Experiment gives unstrained NiCl2 (CdCl2 type, R-3m) an ordered moment of 2.11 μB (for Ni). Experiment gives unstrained NiCl2 (R-3m) a band gap of 4.7 eV (single crystal, 100 K, photoconductivity). At the r2SCANh level, CdCl2-type NiCl2 (space group R-3m) (under -2% of biaxial strain in the (0001) plane) shows a calculated max. energy gap near EF of 3.443 eV, a calculated energy separation between the highest filled and lowest empty states of 3.443 eV and a max. atomic spin moment ms of 1.608 μ_B.
When GeBi2Te4 (R-3m) is measured, the band gap is 0.18 eV. At the rev-vdW-DF2 level, rhombohedral GeBi₂Te₄ (space group R3̄m, rhombohedral) shows a calculated max. energy gap near EF of 0.501 eV and a calculated energy separation between the highest filled and lowest empty states of 0.501 eV.
At the PBEsol level, N substituting for O (site 3 of 6) in Hf3ZrO8 (space group Pmm2) (12.5% N) (remark: doubtful: the moment doesn't fit the electron count, so bands are partly filled on this k-mesh) shows a calculated max. energy gap near EF of 2.938 eV and a calculated energy separation between the highest filled and lowest empty states of 0.000 eV.
At the r2SCAN level, a neutral N vacancy in Th2N2Se (space group I4/mmm) (25-atom cell) shows a calculated max. energy gap near EF of 1.501 eV and a calculated energy separation between the highest filled and lowest empty states of 0.000 eV.
At the AM05 level, a neutral Ge antisite on the Si site (site 9 of 9) in triclinic Si₉Ge₃N₁₆ (space group P1, triclinic) (28-atom supercell) shows a calculated max. energy gap near EF of 3.709 eV and a calculated energy separation between the highest filled and lowest empty states of 3.709 eV.
According to PBEsol, Ba3ZrSnO7 (space group I4mm) has a calculated max. energy gap near EF of 2.562 eV and a calculated energy separation between the highest filled and lowest empty states of 2.562 eV.
According to PBE, TiSiO4 (space group I41md) has a calculated max. energy gap near EF of 1.557 eV and a calculated energy separation between the highest filled and lowest empty states of 1.557 eV.
According to HSEsol, monoclinic Sn₃Ge₃N₈ (space group Pm, monoclinic) has a calculated max. energy gap near EF of 2.086 eV and a calculated energy separation between the highest filled and lowest empty states of 2.086 eV.
According to HSE06, tetragonal CsTlClBr (space group P4mm, tetragonal) has a calculated max. energy gap near EF of 3.836 eV and a calculated energy separation between the highest filled and lowest empty states of 3.836 eV.
At the vdW-DF-cx level, a Ge-on-Sb substitution in cubic Al₃InSb₄ (space group P4̄3m, cubic) (6.25% Ge doping) shows a calculated max. energy gap near EF of 0.841 eV and a calculated energy separation between the highest filled and lowest empty states of 0.000 eV.
When undoped ZrO2 (tetragonal, P42/nmc) is measured, the band gap is 5.8 eV. According to PBE0, neutral interstitial Zr in tetragonal ZrO₂ (space group P4₂/nmc, tetragonal) (24-atom supercell) has a calculated max. energy gap near EF of 2.775 eV and a calculated energy separation between the highest filled and lowest empty states of 2.567 eV.
At the HSE06 level, a neutral vacancy on the P sublattice (site 3 of 7) in monoclinic GaAl₆P₇ (space group Cm, monoclinic) (42-atom supercell) shows a calculated max. energy gap near EF of 0.818 eV and a calculated energy separation between the highest filled and lowest empty states of 0.000 eV.